Calculated properties

AuAg (P21/m); hybrid DFT (HSE06) (remark: doubtful); mean Fermi velocity ⟨v$_F$⟩ 12.49 10⁵ m/s
beta-tin selenide; mBJ; calculated minimum direct band gap 0.712 eV [measured: SnSe (orthorhombic layered Pmcn, Pnma): smallest direct gap 1.05 eV (300 K, polarised white-light reflection/transmission)]
O$_2$Sn$_2$Ti$_5$V (Amm2), at 3 GPa; PET-OMat-S (machine-learned potential) (remark: doubtful: it relaxed to a cell whose proportions differ from the given one's by over 8%); volume 14.8 A^3/atom
Se$_3$SnTh (P2$_1$/m); MS1; enthalpy of formation -1.17 eV/atom
BrI$_2$NbO (C2/m), at 2 GPa; vdW-DF-cx; volume 26.1 A^3/atom
AsEuRu (P4/nmm); r²SCAN+D3(BJ); net magnetic moment μ 2.51 μ_B/atom
CaWS4 (I41/a); DFT (r2SCAN); lowest photon energy hν with α ≥ 10 μm⁻¹ 2.007 eV; R(589 nm) 33.43 %; refractive index n (λ = 589 nm) 3.619; k (589 nm) 0.642; refractive index n (λ = 193 nm) 1.688; k (193 nm) 1.701
Co$_5$Cu$_2$Ru (P$\bar{6}$m2), +3.38% shear strain between [11-20] and [0001]; DFT (PBEsol); calculated band gap E$_g$ 0.00 eV
MoSe$_8$Sn$_2$W (P3m1), on the lattice of Sn2WMoS8; rev-vdW-DF2; R(589 nm) 52.97 %; refractive index n (λ = 589 nm) 4.211; k (589 nm) 2.943; refractive index n (λ = 193 nm) 1.460; k (193 nm) 2.312
LaRuPb (P4/nmm); DFT (r2SCAN); enthalpy of formation -0.40 eV/atom
thiourea (CH4N2S) (Pnma), at 3 GPa; HSE06+D3; volume 9.1 A^3/atom [measured: CH4N2S (Pnma) at ambient pressure: volume 11.27 Å³/atom (diffraction)]
Ag$_3$Ni$_{12}$Pd (P4/mmm); DFT (PBEsol); enthalpy of formation 0.18 eV/atom